When cubic ZrNi<sub>4</sub>Ag in F-43m is calculated with PBEsol, the atomic volume is 12.8 Å3/atom. We ran rVV10 on In3Ga5Se5S3 in P3m1 and found that its atomic volume is 26.2 Å3/atom. When K₂SeSO₅ in P1 is calculated with MACE-MPA-0 (machine-learned potential), the atomic volume is 21.1 Å3/atom. We ran BLYP on hexagonal VTaCN in P-6m2 and found that its atomic volume is 12.1 Å3/atom. When Ta2S5 in Cmmm is calculated with r2SCAN+D3(BJ)-ATM, the atomic volume is 24.3 Å3/atom. We ran HSE06 on hexagonal VPdGa in P-62m and found that its atomic volume is 15.2 Å3/atom. When Ca2PtAu3 in R-3m is calculated with r2SCAN+SOC, the atomic volume is 20.2 Å3/atom. When tetragonal LaRu<sub>2</sub>As<sub>2</sub> in I4/mmm is calculated with PBEsol, the atomic volume is 18.3 Å3/atom. When Heusler TiNi<sub>2</sub>Al is calculated with HSE06, the atomic volume is 12.5 Å3/atom. We ran r²SCAN on hexagonal zirconium monotelluride (ZrTe) in P-6m2 (-1.5% strain applied along the [11-20] axis) and found that its atomic volume is 24.1 Å3/atom. When unstrained ZrTe (P-6m2) is measured, the volume is 23.68 Å³/atom (diffraction). When trigonal WMo<sub>5</sub> in P-3m1 is calculated with TPSS, the atomic volume is 15.7 Å3/atom. When Fr2KInH2F4 in I4/mmm is calculated with r²SCAN, the atomic volume is 20.2 Å3/atom. When rhombohedral In<sub>3</sub>Al<sub>2</sub>P<sub>4</sub>N in R3m is calculated with GFN1-xTB (tight binding), the atomic volume is 22.9 Å3/atom. When rhombohedral InGaSSe<sub>2</sub> in R3m is calculated with optB88-vdW, the atomic volume is 25.3 Å3/atom. We ran r2SCAN+rVV10 on rhombohedral Ge<sub>2</sub>Bi<sub>2</sub>S<sub>5</sub> in R3m and found that its atomic volume is 23.9 Å3/atom. When 3R-niobium(IV) selenide is calculated with r2SCAN+D3(BJ), the atomic volume is 22.0 Å3/atom. Experiment gives it a volume of 21.62 Å³/atom (diffraction). We ran LDA on trigonal RbLiZnF<sub>6</sub> in P312 and found that its atomic volume is 13.8 Å3/atom. We ran PBEsol on trigonal Mg<sub>6</sub>Se<sub>5</sub>O in P31m and found that its atomic volume is 23.0 Å3/atom. We ran r²SCAN on monoclinic CdZn<sub>3</sub>Se<sub>2</sub>STe in Cm and found that its atomic volume is 24.7 Å3/atom. We ran r²SCAN on orthorhombic CaPbHf<sub>2</sub>O<sub>6</sub> in Imm2 and found that its atomic volume is 13.4 Å3/atom. When triclinic Ag<sub>2</sub>HgBr<sub>2</sub>I<sub>2</sub> in P1 (biaxially strained by +1.5% in the (010) plane) is calculated with AM05, the atomic volume is 35.3 Å3/atom. We ran vdW-DF-cx on orthorhombic Nb<sub>5</sub>Cu in Cmmm and found that its atomic volume is 16.7 Å3/atom. When monoclinic GaAl<sub>3</sub>As<sub>3</sub>Sb in Cm (biaxially strained by -1% in the (100) plane) is calculated with PBEsol, the atomic volume is 23.9 Å3/atom. When orthorhombic GaAlB<sub>2</sub>N<sub>4</sub> in Amm2 (biaxially strained by -0.8% in the (001) plane) is calculated with OFR2, the atomic volume is 8.2 Å3/atom. When cubic V<sub>3</sub>Fe in Pm-3n is calculated with HSE06, the atomic volume is 12.0 Å3/atom. We ran LDA on tetragonal HfPd<sub>5</sub>Al in P4/mmm and found that its atomic volume is 15.2 Å3/atom. When tetragonal AlB<sub>2</sub>As<sub>3</sub> in I-4m2 (under 7.5 GPa) is calculated with PBEsol, the atomic volume is 15.5 Å3/atom. When tetragonal SrPtGe<sub>2</sub>Si in I4mm is calculated with PBEsol, the atomic volume is 19.5 Å3/atom. When orthorhombic MgCdSTe in Pmm2 is calculated with r²SCAN, the atomic volume is 28.8 Å3/atom. When magnesium aluminum oxide spinel in Fd-3m (-4.5% strain applied along the [111] axis) is calculated with rigid-ion Morse (force field), the atomic volume is 9.2 Å3/atom. Measurements on unstrained MgAl2O4 (Fd-3m) find a volume of 9.45 Å³/atom (diffraction). We ran r2SCAN+SOC on orthorhombic NbPt in Pmma and found that its atomic volume is 16.2 Å3/atom. When Ga2AlP2As in I-4m2 (-1.5% biaxial strain in the (001) plane) is calculated with PET-OMAD-S (machine-learned potential), the atomic volume is 20.7 Å3/atom.